Computed values

- orthorhombic Ge1 Ni2 Si1 in Pmc2_1, uniaxial strain ε = -1.2% along [100]: DFT (PBEsol) average volume per atom 12.4 Å3/atom
- monoclinic Ge2 Pb2 Se3 Te3 in Cm, (001)-plane biaxial strain: -1.5%: rVV10 average volume per atom 29.4 Å3/atom
- cubic Ir1 Pb1 in Pm-3m: DFT (PBEsol) average volume per atom 18.8 Å3/atom; vs experiment: Ir1 Pb1 (P63/mmc): volume = 19.21 Å³/atom (diffraction)
- monoclinic Hf1 Pt1 Se4 in C2/m, (100)-plane biaxial strain: -1.6%: r2SCAN+D3(BJ) average volume per atom 23.2 Å3/atom
- rock-salt TiN in Fm-3m: optB88-vdW average volume per atom 9.6 Å3/atom; vs experiment: volume = 9.49 Å³/atom (diffraction)
- rhombohedral Al5 As4 P1 in R3m: PET-MAD-S 1.6 (machine-learned potential) average volume per atom 22.4 Å3/atom
- monoclinic Ni1 P1 S3 in C2/m, uniaxial strain ε = +2% along [100]: vdW-DF-cx (remark: not the ground state; doubtful) average volume per atom 18.0 Å3/atom
- monoclinic Al3 Ga1 In2 N6 in Cm, uniaxial strain ε = -0.8% along [010]: DFT (PBEsol) average volume per atom 12.1 Å3/atom
- orthorhombic Ba3 Mg1 Si8 in Cmmm: SevenNet-l3i5 (machine-learned potential) average volume per atom 24.5 Å3/atom
- Ag in Fm-3m: DFT-LDA average volume per atom 16.3 Å3/atom; vs experiment: volume = 17.06 Å³/atom (diffraction)
- trigonal Ga2 La1 N3 in P-3m1: PET-OMAD-S (machine-learned potential) average volume per atom 11.9 Å3/atom
- Si11C in Pm, -1% biaxial strain in the (001) plane: Tersoff (force field) average volume per atom 17.7 Å3/atom
- trigonal Al3 As1 N1 P1 in P3m1, (0001)-plane biaxial strain: -0.8%: CHGNet 0.3.0+D3(BJ) (machine-learned potential) (remark: doubtful: it relaxed to a cell whose proportions differ from the given one's by over 8%) average volume per atom 16.7 Å3/atom
- rhombohedral As4 B2 Ga3 Sb1 in R3m, (0001)-plane biaxial strain: +2%: PET-OMAD-S (machine-learned potential) average volume per atom 20.4 Å3/atom
- monoclinic Cd5 Hg1 Se6 in Cm, uniaxial strain ε = -1.2% along [100]: DFT (PBEsol) average volume per atom 28.3 Å3/atom
- L12 Ni3Fe: r2SCAN meta-GGA average volume per atom 10.8 Å3/atom; vs experiment: volume = 11.14 Å³/atom (diffraction)
- BaPbNb2O6 in Fm-3m: DFT (PBEsol) average volume per atom 13.4 Å3/atom
- Cd2PI in R3m, -1.5% biaxial strain in the (0001) plane: DFT (PBEsol) average volume per atom 30.1 Å3/atom
- hcp Cd in P63/mmc, at 4.5 GPa: DFT (PBEsol) (remark: doubtful: the cell may not be fully relaxed) average volume per atom 19.5 Å3/atom; vs experiment: Cd (P63/mmc) at ambient pressure: volume = 21.59 Å³/atom (diffraction)
- ZrMoS4 in P-6m2: r2SCAN+rVV10 average volume per atom 20.2 Å3/atom
- CoPtPd2Si4 in Pm, -2% uniaxial strain along [010]: DFT (PBEsol) average volume per atom 13.8 Å3/atom
- tetragonal B2 Ba1 Ni2 O6 in I4/mcm: PBE+U average volume per atom 14.1 Å3/atom
- tetragonal Co2 Ge2 Sr1 in I4/mmm: DFT (PBEsol) average volume per atom 16.9 Å3/atom
- Pb3WO5BrCl in Cmcm, -3% biaxial strain in the (010) plane: DFT (PBE) average volume per atom 19.6 Å3/atom
- rhombohedral S1 Se1 Sn2 in R-3m, at a pressure of 2 GPa: PBE+SOC average volume per atom 25.3 Å3/atom
- tetragonal Hf1 Mn2 O9 Sr3 in P4/mmm: CHGNet 0.3.0 (machine-learned potential) (remark: not the ground state) average volume per atom 12.7 Å3/atom
- trigonal C2 Si1 W1 in P3m1: SevenNet-l3i5 (machine-learned potential) average volume per atom 11.5 Å3/atom
- trigonal B1 Ga1 P2 in P-3m1: DFT (PBEsol) average volume per atom 14.2 Å3/atom
- cubic WO3, (110)-plane biaxial strain: -1%: CHGNet 0.3.0 (machine-learned potential) average volume per atom 14.3 Å3/atom; vs experiment: unstrained WO3 (P21/c): volume = 13.22 Å³/atom (diffraction)
- orthorhombic La1 Nb1 O4 in Pmn2_1: DFT (PBEsol) average volume per atom 15.3 Å3/atom; vs experiment: La1 Nb1 O4 (C2/c): volume = 13.95 Å³/atom (diffraction)
- HfSiCSn in P3m1: PET-MAD-S 1.6 (machine-learned potential) average volume per atom 18.9 Å3/atom
- monoclinic Al3 As4 Ga1 in Pm: DFT (PBEsol) average volume per atom 22.9 Å3/atom